crystal, symmetry, system, functional, remark, result, experimental value
HfZrN2, P-6m2, +0.8% biaxial strain in the (0001) plane, LDA, -, mean atomic volume 11.5 Å3/atom, -
δ′-dititanium nitride, I41/amd, -0.8% biaxial strain in the (001) plane, PBEsol, -, mean atomic volume 12.2 Å3/atom, unstrained Ti2N (I41/amd): volume 12.58 Å³/atom (diffraction)
monoclinic B4Fe5Mn2Pt, Pm, -, LDA, -, "D_calc 9.893 g cm⁻³; average nearest-neighbor distance 2.056 Å; cell length a 5.059 Å; cell length b 4.112 Å; c-axis length 5.064 Å; ∠(a, c) of the conventional cell 91.34 °", -
tetragonal Ge2SrZn2, I4/mmm, +1% uniaxial strain along [100], r²SCAN, -, calculated energy gap 0.00 eV, "unstrained Ge2SrZn2 (I4/mmm): band gap 0 eV (metallic, no gap)"
orthorhombic MgO4SiZn, Imma, +1.6% biaxial strain in the (001) plane, PW91, -, calculated E_g^dir 2.898 eV, -
Ru2Co2Zn2SiGe, P-4m2, +4.5% shear strain between [100] and [001], PET-OMat-S (machine-learned potential), -, energy relative to the unstrained structure 6.257 meV per atom; τ_shear 3.567 GPa, -
triclinic CoNa4O8P2, P-1, -, PBE+U, -, cell length a 4.902 Å; cell length b 5.572 Å; c-axis length 7.092 Å, -
delta-titanium(II) hydride, Fm-3m, -2.4% uniaxial strain along [111], PET-MAD-S 1.6 (machine-learned potential), -, energy relative to the unstrained structure 1.278 meV per atom; axial stress under uniaxial loading (tensile positive) -2.284 GPa, -
hexagonal C2InNb, P63mc, "-4.5% biaxial strain in the (0001) plane, other dimensions held", PET-MAD-S 1.6+D3(BJ) (machine-learned potential), -, energy relative to the unstrained structure 73.19 meV per atom; mean in-plane stress σ_∥ (positive = tensile) -18.61 GPa, -
α-tungstia, P4/ncc, at 4 GPa, PBEsol, -, softest optical mode frequency at q = 0 (negative if unstable) -53.91 cm^-1, -
tetragonal ordered In0.5Ga0.5Se, I4/mcm, -, LDA, -, mean atomic volume 23.6 Å3/atom, -
B20 cobalt monosilicide, P213, +2.4% biaxial strain in the (111) plane, PBEsol, -, cell length a 4.433 Å; D_calc 6.640 g cm⁻³; average nearest-neighbor distance 2.306 Å; minimum first-shell coordination distance d_min of Si 2.269 Å; longest Si bond length in the first coordination shell 2.790 Å; out-of-plane strain normal to (111) -1.630 %, "unstrained CoSi (cubic chiral CoSi (B20), P213): a = 4.438 Å; unstrained CoSi (cubic, P213): density 6.65 g/cm³"
α-quartz SiO2, P3221, -0.8% biaxial strain in the (0001) plane, PBE, without LO-TO splitting, ω_max(Γ) 1135 cm^-1, "unstrained SiO2 (P3221): highest zone-centre phonon 1157 cm⁻¹ (1.5 K, infrared reflectivity fit)"
fcc copper, -, -, RPBE, -, average DOS within approximately ±0.2 eV of the Fermi level 0.310 states/eV per atom; average band velocity magnitude at E_F 10.81 10⁵ m/s; G_H 46.44 GPa; Young's modulus E in the Hill approximation 123.8 GPa; second-order elastic constant C11 155.4 GPa; second-order elastic constant C12 107.1 GPa, "shear modulus 45 GPa (fcc), Young's modulus 120 GPa (hard drawn), C11 166.1 GPa (fcc, single crystal, 298 K), C12 121.4 GPa (fcc)"
orthorhombic Ba6Mn3O14V, Amm2, -, PBE+U, -, "calculated E_g sampled on the k-grid (possibly larger than the full-zone gap, set to 0 when less than 0.1 eV) 0.00 eV", -
tetragonal AlAs6In5, P-4m2, -, PBEsol, -, D_calc 5.330 g cm⁻³; average nearest-neighbor distance 2.596 Å; cell length a 4.260 Å; c-axis length 18.04 Å; avg. NN distance at the As site (4 neighbors) 2.608 Å, -
tetragonal CsI6Pb2Rb, P4/mmm, -, PBEsol, -, formation energy per atom -1.14 eV atom⁻¹, -
orthorhombic Cr2O5Sn, Cmc21, -, PBE+U, -, mean atomic volume 13.5 Å3/atom, -
tetragonal Cl6HgPb2, I4/mmm, -, r²SCAN, -, mean atomic volume 27.8 Å3/atom, -
hexagonal B6Mo2Ta, P6/mmm, +3% shear strain between [11-20] and [1-100], PBEsol, doubtful, energy relative to the unstrained structure 5.010 meV per atom, -
rhombohedral N8Si3Zr3, R-3m, -, SevenNet-0 (machine-learned potential), -, mean atomic volume 11.1 Å3/atom, -
orthorhombic ordered Na0.5Li0.5Si, Imm2, at 6 GPa, HSEsol, -, calculated energy gap 0.00 eV, -
trigonal Hf2NbO6, P-3m1, "+3% biaxial strain in the (0001) plane, other dimensions held", r²SCAN, "doubtful: the average over energy may be far from the value at the Fermi level itself, and can even change the other way", average DOS within approximately ±0.2 eV of the Fermi level 0.751 states/eV per atom, -
rhombohedral ordered Ge0.75Si0.25, R3m, "+2.4% biaxial strain in the (11-20) plane, other dimensions held", HSEsol, "doubtful: the step to a band edge, which was taken from another method's bands, may not hold here", calculated E_g^dir 0.648 eV, -
orthorhombic Ca3GeS, Imma, -4.5% uniaxial strain along [010], r²SCAN, -, energy relative to the unstrained structure 9.519 meV per atom; axial stress under uniaxial loading (tensile positive) -2.515 GPa, -
HgPSSe2, -, two-dimensional crystal, HSE06@PBE, -, calculated E_g^dir 2.351 eV, -
monoclinic ordered MoS0.75Te1.25, Pm, -, vdW-DF-cx, -, average DOS within approximately ±0.4 eV of the Fermi level 0.368 states/eV per atom, -
cubic cupric chromite, -, -, LDA, -, magnetic moment 0.71 μ_B/atom, CuCr2O4 (spinel): saturation moment per atom 0.103 μB
rhombohedral sodium tetrafluoroscandate (NaScF4), R-3m, -, rev-vdW-DF2, doubtful: it includes the strain energy of another functional's geometry, formation energy per atom -3.61 eV atom⁻¹, -
cubic perovskite barium zirconium oxide, -, -, AM05, -, mean atomic volume 14.7 Å3/atom, volume 14.73 Å³/atom (diffraction)
hexagonal Se2TeZn3, P63mc, -, HSE06@PBE, -, calculated E_g^dir 1.385 eV, -
tetragonal CoMnNiPt, P4mm, -, PET-OMat-S (machine-learned potential), doubtful: it relaxed to a cell whose proportions differ from the given one's by over 8%, bulk modulus B_0 179 GPa, -